DFT results

[r²SCAN] SbGa3AlP5 in R3m: density of states within about 0.2 eV of the Fermi level = 0.343 states/eV per atom
[PBE] chalcopyrite copper gallium ditelluride, under biaxial strain of +1.6% in the (001) plane: energy relative to the unstrained cell = 2.997 meV/atom, mean in-plane stress, positive in tension = 1.030 GPa
[GFN1-xTB (tight binding)] WSe3 (tungsten triselenide) in Pm-3m, no. 221: density of states within about 0.2 eV of the Fermi level = 0.638 states/eV per atom, mean Fermi velocity = 2.986 10⁵ m/s
[LDA] zinc-blende beryllium selenide: bulk modulus = 84 GPa; vs experiment: bulk modulus 92 GPa (zincblende)
[r²SCAN+rVV10] Al2SeTe2 in R-3m, no. 166: density of states within about 0.2 eV of the Fermi level = 0.221 states/eV per atom
[PBE+D3(BJ)] InB2P3 in P-6m2, no. 187: density = 3.965 g/cm³, mean distance to the nearest neighbour = 2.088 Å, lattice constant a = 3.250 Å, lattice constant c = 21.01 Å, mean distance from the P site to its 3 nearest neighbours = 2.134 Å
[PET-MAD-S 1.6 (machine-learned potential)] Ba2Hf2N3F3 in P4mm (remark: doubtful: it relaxed to a cell whose proportions differ from the given one's by over 8%): lowest optical phonon at the zone centre (negative if imaginary) = 58.85 cm⁻¹
[PBEsol] Sr2HfSnO6 in Fm-3m, no. 225, P = 3 GPa: volume = 13.3 Å³/atom
[TPSS] CoNiGeSi in P2_1, no. 4: volume = 11.5 Å³/atom
[PBEsol] Pb3ZrPtO7 in I4mm, no. 107: volume = 14.4 Å³/atom
[PBE+D3(BJ)] GaBNAs in P-6m2, no. 187: density = 4.195 g/cm³, mean distance to the nearest neighbour = 1.901 Å, lattice constant a = 3.292 Å, lattice constant c = 7.146 Å, mean distance from the As site to its 3 nearest neighbours = 1.901 Å
[PBEsol] V2O5 (divanadium pentoxide) in C2/c, no. 15, cell parameters taken from Nb2O5: calculated smallest direct gap = 2.183 eV; vs experiment: unstrained V2O5 (Pmmn): smallest direct gap 2.3 eV (powder, diffuse reflectance)
[LAK] β1-Cu3Al: formation energy = -0.16 eV/atom; vs experiment: Cu3Al (phase not stated): formation enthalpy -16.8 kcal/mol, or -0.182 eV/atom (298 K)
[HSE06] ordered Sc0.5Al1.5BN3 in P1, no. 1: calculated band gap = 4.02 eV
[PET-OMat-S (machine-learned potential)] ordered Hg0.25Zn0.75Se0.25S0.25Te0.5 in Cm, no. 8 (remark: without LO-TO splitting): highest zone-center phonon frequency = 251 cm-1
[LDA] AlYO3 in P3m1, no. 156: mean electron effective mass = 0.39 m_e
[PBE+U] MgFeF5 in C2/c, no. 15: formation energy = -3.13 eV/atom
[LAK] CaIn2Se4 in I-42m, no. 121: hole mass (harmonic mean over directions) = 1.504 m_e
[SevenNet-l3i5 (machine-learned potential)] ScInSi2O7 in C2, no. 5 (remark: without LO-TO splitting): highest zone-center phonon frequency = 1102 cm-1
[PBE] Au2O3I in R-3m (remark: doubtful): density of states within about 0.4 eV of the Fermi level = 0.748 states/eV per atom
[PBE+D3] AlB2N2P in Cm, -0.5% biaxial strain in the (001) plane (remark: doubtful: the gap is so narrow that the bands may be crossed or inverted): calculated smallest direct gap = 1.203 eV
[GW (G0W0 from PBE)] TlInClBr in P4mm, +2% uniaxial strain along [001] (remark: doubtful: the step to a band edge, which was taken from another method's bands, may not hold here): calculated band gap = 2.95 eV
[AM05] MoSiAs in P4/nmm, no. 129: elastic constant C33 = 300.5 GPa, elastic constant C44 = 97.50 GPa, Poisson's ratio (Hill average) = 0.279, longitudinal speed of sound in a polycrystal = 6.402 km/s, transverse speed of sound in a polycrystal = 3.546 km/s, elastic Debye temperature = 474.8 K
[PBE] Re3B in Cmcm, -0.8% uniaxial strain along [100]: longest distance from Re to its first shell of neighbours = 2.246 Å, mean transverse strain = 0.262 %
[MACE-MPA-0 (machine-learned potential)] NaSn3 in Pm-3m, no. 221 (remark: without LO-TO splitting): highest zone-center phonon frequency = 151 cm-1
[r²SCAN] Al4Zr2C5 in R-3m, +0.75% biaxial strain in the (0001) plane: lattice constant a = 3.366 Å, lattice constant c = 40.88 Å, density = 4.352 g/cm³, mean distance to the nearest neighbour = 2.097 Å, shortest distance from Al to its first shell of neighbours = 1.934 Å, longest distance from Al to its first shell of neighbours = 2.150 Å
[PBEsol] RuAl2 in I4/mmm, no. 139, +1% equibiaxial strain in (001), other strain components zero: mean distance to the nearest neighbour = 2.606 Å, shortest distance from Ru to its first shell of neighbours = 2.606 Å, longest distance from Ru to its first shell of neighbours = 3.158 Å
[PBE] L12 ScPt3 in Pm-3m: elastic constant C44 = 115.7 GPa, Poisson's ratio (Hill average) = 0.297, longitudinal speed of sound in a polycrystal = 4.473 km/s, transverse speed of sound in a polycrystal = 2.404 km/s, elastic Debye temperature = 316.8 K
[PET-OMAD-S (machine-learned potential)] Ag2Hg in I4/mmm: elastic Debye temperature = 166.3 K
[PBE] VNbS4 in P2/m, no. 10: net magnetic moment = 0.20 μB/atom
[mBJ] AlNbO4 in P-4m2: calculated smallest direct gap = 2.881 eV
[CHGNet 0.3.0 (machine-learned potential)] ordered Ge0.5Si0.5O2 in P-42_1m, no. 113: volume = 8.9 Å³/atom